InGa2Al2P5 (R3m, no. 160) was studied in PET-MAD-S 1.6 (machine-learned potential), where its atomic volume equals 21 Å³ per atom.

Within DFT (PBEsol), zinc-blende ZnS is found to have an atomic volume of 19 Å³ per atom. Experimentally, it has a volume of 20.51 Å³/atom (diffraction).

Within PET-OMAD-S (machine-learned potential), ScInGaN3 (Cm, no. 8) (biaxial ε∥ = -0.8%, (100) plane) is found to have an atomic volume of 14 Å³ per atom.

AuAg2Sn (Amm2) was studied in DFT (PBE), where its atomic volume equals 19 Å³ per atom.

Within DFT (r2SCAN), NiAuSn8 (C222, no. 21) is found to have an atomic volume of 24 Å³ per atom.

Within DFT (PBE), zinc-blende SnGe is found to have an atomic volume of 30 Å³ per atom.

cubic double perovskite Sr2NiMoO6 (biaxial ε∥ = +2%, (001) plane) was studied in DFT (PBEsol), where its atomic volume equals 12 Å³ per atom. Experiment gives unstrained Sr2NiMoO6 (I4/m) a volume of 12.16 Å³/atom (diffraction).

LaPbAlNbO6 (F-43m, no. 216) (biaxial ε∥ = -1%, (111) plane) was studied in DFT (r2SCAN), where its atomic volume equals 12 Å³ per atom.